Formula; Space group; Functional; Average volume per atom [Å3/atom]; experimental value
orthorhombic tridymite (SiO2); C2221; non-SCC DFTB (tight binding); 13.9; volume = 15.08 Å³/atom (diffraction)